Simulation summary

[r²SCAN] monoclinic Pt₂Sn₃ (P2₁/m, no. 11): density ρ = 10.85 g/cm³, mean nearest-neighbour (NN) spacing = 2.677 Å, unit-cell parameter a = 6.590 Å, lattice parameter b = 3.954 Å, lattice parameter c = 8.792 Å, conventional-cell β = 94.12 °
[PBEsol] NbCr3C4 (Pm-3m), -3% biaxial strain in the (001) plane: mean density of states in a window of roughly ±0.2 eV centred on EF = 0.895 states/eV per atom, spin polarization around the Fermi energy = 35.62 %, maximum spin magnetic moment on a single atom = 0.787 Bohr magnetons, spin-orbit-induced magnetic anisotropy energy (positive for an easy axis) = 0.003 meV atom⁻¹, Ku = 0.053 MJ/m³, μ_orb of the most magnetic element = -0.008 Bohr magnetons
[r2SCAN+rVV10] triclinic C₃H₂₀Cl₂N₂O₅Pt (P1̄, no. 2), external pressure of 1 GPa (remark: doubtful: the cell isn't fully relaxed): cell volume per atom = 8.3 Å^3/atom; vs measured: C3H20Cl2N2O5Pt (P-1) at ambient pressure: volume = 9.32 Å³/atom (150 K, diffraction)
[HSE06] rhombohedral LuYAsSb (R3m, no. 160): E_f = -1.51 eV/atom